When Mn3Si [#223] is calculated with r²SCAN (remark: doubtful; without LO-TO splitting), the top optical phonon is 400 cm⁻¹.

When Al6Si5 [R-3c] (+2% uniaxial strain along [0001]) is calculated with HSE06, the mean electron mass is 0.23 electron masses.

When Ta3Pd2 [I4/mmm] (+3% biaxial strain in the (100) plane) is calculated with EAM (force field), the energy relative to the unstrained cell is 11.49 meV/atom and the mean in-plane stress, positive in tension is 3.540 GPa.

We ran r²SCAN on HfN [#194] and found that its volume is 11.5 Å³ per atom. Experimentally, HfN (Fm-3m) has a volume of 11.53 Å³/atom (diffraction).

We ran PBEsol on HgSe3Te3Zn5 [#156] (remark: doubtful: the gap is so narrow that the bands may be inverted) and found that its mean electron mass is 0.05 electron masses.

We ran r²SCAN on AlO5Zr2 [#63] and found that its density of states within about 0.4 eV of the Fermi level is 0.225 states/eV per atom.

When AlMg2NaSe4 [#121] (in the Mg2AgAlSe4 lattice) is calculated with MACE-MPA-0+D3(BJ) (machine-learned potential), the elastic constant C44 is 18.72 GPa, the Poisson's ratio (Hill average) is 0.404, the longitudinal speed of sound in a polycrystal is 4.398 km/s, the transverse speed of sound in a polycrystal is 1.767 km/s and the elastic Debye temperature is 203.5 K.

When Be2Zn3Se5 [R3m] is calculated with PET-MAD-S 1.6+D3(BJ) (machine-learned potential), the volume is 20.2 Å³ per atom.

When LiNi5P [#123] ([110] axis strained uniaxially by +1.5%) is calculated with PBEsol, the volume is 11.0 Å³ per atom.

We ran PBEsol on Cs3Na6SbAs2O12 [I222] and found that its mean electron mass is 0.50 electron masses.

When Cu3Hf2Ni3 [#155] is calculated with PBEsol, the volume is 13.2 Å³ per atom.

When Cu3KP2Rb2 [#166] is calculated with HSE06, the volume is 25.8 Å³ per atom.